* Sc3PbC in Pm-3m, -0.75% biaxial strain in the (001) plane: PET-MAD-S 1.6 (machine-learned potential) energy relative to the unstrained cell 1.402 meV/atom, mean in-plane stress, positive in tension -1.665 GPa
* barium hafnium zirconium oxide (Ba₂HfZrO₆) in P4/mmm, No. 123: r2SCAN meta-GGA formation energy -3.63 eV/atom
* GeSc₂Se₄, atomically thin sheet: rev-vdW-DF2 (remark: doubtful) ionization potential 5.24 eV
* zirconium titanate (ZrTiO₄) in I4̄m2, No. 119: HSE06 hybrid DFT calculated band gap 3.69 eV [measured: ZrTiO4 (alloy, Pbcn): band gap = 3.65 eV (diffuse reflectance at room temperature)]
* ScMn2AlC in P4/mmm, spins alternating (110) planes: DFT-LDA volume 12.2 Å³/atom
* tantalum niobium carbide (TaNbC₂) in Pmm2, No. 25: DFT (PBEsol) density of states within about 0.2 eV of the Fermi level 0.811 states/eV per atom, mean Fermi velocity 3.546 10⁵ m/s
* WSe3 in Pm-3m: PET-MAD-S 1.6 (machine-learned potential) shear modulus (Hill average) 22.73 GPa, Young's modulus (Hill average) 62.26 GPa, elastic constant C11 176.4 GPa, elastic constant C12 31.25 GPa, elastic constant C44 7.61 GPa, Poisson's ratio (Hill average) 0.370
* Cd₂Zn₂S₃Se in P3m1, No. 156: DFT (PBEsol) lowest optical phonon at the zone centre (negative if imaginary) 33.36 cm⁻¹
* intermetallic TiCo₂Be in Fm3̄m, No. 225: DFT (PBE) volume 10.9 Å³/atom
* bcc columbium: LDA (VWN) density of states within about 0.2 eV of the Fermi level 1.438 states/eV per atom, mean Fermi velocity 5.874 10⁵ m/s
* indium aluminum phosphide (In₃Al₂P₅) in R3m, No. 160: r2SCAN meta-GGA calculated smallest direct gap 1.806 eV [measured: In3Al2P5 (alloy, P63mc): band gap = 2.23 eV (nanostructure, 300 K, photoluminescence)]
* CdMgSSe in P3m1, No. 156: DFT (PBEsol) elastic constant C13 38.75 GPa, elastic constant C33 81.49 GPa, elastic constant C44 13.79 GPa, Poisson's ratio (Hill average) 0.366, longitudinal speed of sound in a polycrystal 4.294 km/s, transverse speed of sound in a polycrystal 1.976 km/s
* hafnium zirconium sulfide (Hf₃Zr₂S₁₀), atomically thin sheet, uniaxially strained by +1.5% along a shortest lattice vector, transverse dimensions unchanged: DFT (PBEsol) hole mass (harmonic mean over directions) 0.242 m_e, energy relative to the unstrained cell 1.986 meV/atom, uniaxial stress, positive in tension 1.183 N/m
* AlB₃As₄ in P6̄m2, No. 187: HSE06 hybrid DFT calculated band gap 0.00 eV
* MgRuP2 in R3m: PET-MAD-S 1.6 (machine-learned potential) volume 20.4 Å³/atom
* AsTaO₄ in Cmmm, No. 65: DFT (PBEsol) hole mass (harmonic mean over directions) 2.060 m_e